CuInSiO4 (Imma, No. 74) by PBEsol (remark: without LO-TO splitting) -> highest zone-center phonon frequency 922 cm-1
AuPd2In3 (P4/mmm, No. 123) by PET-MAD-S 1.6 (machine-learned potential) (remark: without LO-TO splitting) -> highest zone-center phonon frequency 150 cm-1
Ga2Al2P3Sb (C2, No. 5), 6 GPa by PBEsol (remark: without LO-TO splitting) -> highest zone-center phonon frequency 475 cm-1
BaInAs (P3m1, No. 156) by PET-MAD-S 1.6 (machine-learned potential) (remark: without LO-TO splitting) -> highest zone-center phonon frequency 162 cm-1
TiWPtAl3 (Amm2, No. 38) by PBEsol (remark: without LO-TO splitting) -> highest zone-center phonon frequency 375 cm-1
Mg2HgZn2O5 (R3m, No. 160) by r2SCAN (remark: without LO-TO splitting) -> highest zone-center phonon frequency 620 cm-1
BeCdO2 (I-42d, No. 122), 3 GPa by PBEsol (remark: without LO-TO splitting) -> highest zone-center phonon frequency 721 cm-1
Ta3Mn2 (R-3m, No. 166) by PBEsol (remark: without LO-TO splitting) -> highest zone-center phonon frequency 255 cm-1
Au2SnSb (R-3m, No. 166) by HSE06 (remark: without LO-TO splitting) -> highest zone-center phonon frequency 116 cm-1
Zr3Ga5 (Pmmm, No. 47), using the Ti3Ga5 cell parameters by HSE12 (remark: without LO-TO splitting) -> highest zone-center phonon frequency 318 cm-1
L11 PtCu (R-3m) by optB88-vdW (remark: without LO-TO splitting) -> highest zone-center phonon frequency 230 cm-1
MoSi2-type Ti2Pd by LDA (remark: without LO-TO splitting) -> highest zone-center phonon frequency 323 cm-1
Pt2CuAl (Cmmm, No. 65) by PET-OMAD-S (machine-learned potential) (remark: without LO-TO splitting) -> highest zone-center phonon frequency 272 cm-1
AuLaO2 (R-3m, No. 166), using the AgLaO2 cell parameters by WC (remark: without LO-TO splitting) -> highest zone-center phonon frequency 606 cm-1
Cd2HgSe2Te (P3m1, No. 156) by Stillinger-Weber (force field) (remark: without LO-TO splitting) -> highest zone-center phonon frequency 249 cm-1
Ga (Cmcm) by PBEsol (remark: without LO-TO splitting) -> highest zone-center phonon frequency 195 cm-1; vs measured: Ga (Cmce): highest zone-centre phonon 246 cm⁻¹ (Raman scattering)
barium molybdate (Cmcm, No. 63) by PET-OMat-S (machine-learned potential) (remark: without LO-TO splitting) -> highest zone-center phonon frequency 832 cm-1; vs measured: BaMoO4 (I41/a): highest zone-centre phonon 892 cm⁻¹ (spontaneous Raman)
Ba3LaO4 (C2/m, No. 12) by SevenNet-0 (machine-learned potential) (remark: without LO-TO splitting) -> highest zone-center phonon frequency 306 cm-1
CsCl-type LiPd (Pm-3m, No. 221), biaxially strained by +3% in the (111) plane, cell otherwise fixed by r2SCAN (remark: without LO-TO splitting) -> highest zone-center phonon frequency 369 cm-1
YAg (Cmcm, No. 63) by HSE06 (remark: without LO-TO splitting) -> highest zone-center phonon frequency 143 cm-1
C11b Cr2Al (I4/mmm, No. 139), +1.6% (110) biaxial strain by HISS (remark: without LO-TO splitting) -> highest zone-center phonon frequency 449 cm-1
YNiB2 (Amm2), at 2 GPa by HISS (remark: without LO-TO splitting) -> highest zone-center phonon frequency 1072 cm-1
ordered CGe0.5Si3.5 (Imm2, No. 44) by PBEsol (remark: without LO-TO splitting) -> highest zone-center phonon frequency 615 cm-1
Al3SbS4Se2 (Cm) by PBEsol (remark: without LO-TO splitting) -> highest zone-center phonon frequency 502 cm-1